DFT results

Sc2Zr2Ag intermetallic (I4/mmm, tetragonal) by rev-vdW-DF2 → E_f -0.12 eV per atom
LuScGe2O7 (C2, monoclinic) by DFT (LDA) (remark: doubtful: it includes the strain energy of another functional's geometry) → E_f -2.86 eV per atom
Cs2AuI (R3m) by PET-MAD-S 1.6 (machine-learned potential) → E_f -1.08 eV per atom
Sr2Sn4TeS5 (C2) by SOGGA (remark: doubtful: it includes the strain energy of another functional's geometry) → E_f -0.90 eV per atom
MgLaAg2Ga2 intermetallic (P-3m1, trigonal) by DFT-r2SCAN → E_f -0.40 eV per atom
Y2PdGa intermetallic (P4/mmm, tetragonal) by MACE-MPA-0 (machine-learned potential) → E_f -0.75 eV per atom
platinum monogermanide (P4/nmm, tetragonal) by BLYP → E_f -0.30 eV per atom [lab value: PtGe (Pnma): formation enthalpy = -90.79 kJ/mol (direct synthesis calorimetry)]
BeMgSn2As4 (I-42m) by DFT-HSE06 → E_f -0.32 eV per atom
Mg2ZrS2O2 (Cm, monoclinic) by DFT (LDA) → E_f -2.23 eV per atom
CaYCu4 intermetallic (F-43m, cubic) by DFT (LDA) → E_f -0.13 eV per atom
Ti2V3S4Se6 (P3m1, trigonal) by r2SCAN+rVV10 → E_f -1.14 eV per atom
potassium calcium iodide K2CaI4 (C2/m, monoclinic) by SevenNet-l3i5+D3(BJ) (machine-learned potential) (remark: doubtful: it relaxed to a cell whose proportions differ from the given one's by over 8%) → E_f -1.82 eV per atom
Sc2CSe (P63/mmc) by DFT-HSE06 → E_f -1.39 eV per atom
ZrAuIn intermetallic (Cmcm, orthorhombic) by DFT-HSE06 (remark: doubtful: it includes the strain energy of another functional's geometry) → E_f -0.47 eV per atom
VNi5 intermetallic (F-43m, cubic) by rMS-RPBEl → E_f -0.03 eV per atom
barium aluminum oxide Ba2Al2O5 (C2/m, monoclinic) by r2SCAN+D3(BJ)-ATM → E_f -3.14 eV per atom
sodium cadmium phosphide NaCdP (P63/mmc, hexagonal) by PET-OMAD-S (machine-learned potential) → E_f -0.27 eV per atom
thortveitite-type yttrium disilicate by DFT-PBEsol → E_f -3.31 eV per atom
cobalt zinc gallium germanide Co6ZnGaGe4 (P6/mmm, hexagonal) by PET-OMat-S (machine-learned potential) → E_f -0.21 eV per atom
Hg2SnSiAs4 (I-42m) by r2SCAN+SOC → E_f -0.03 eV per atom
cesium lanthanum oxide CsLaO2 (R-3m, rhombohedral) by DFT-PBEsol → E_f -2.67 eV per atom
cadmium metastannate (R-3c, rhombohedral) by optB86b-vdW (remark: doubtful: it includes the strain energy of another functional's geometry) → E_f -1.62 eV per atom
LaMnSbO6 (P312, trigonal) by DFT-HSE06 → E_f -2.21 eV per atom
LaTiAu2Ga intermetallic (I-4m2, tetragonal) by r2SCAN+SOC → E_f -0.67 eV per atom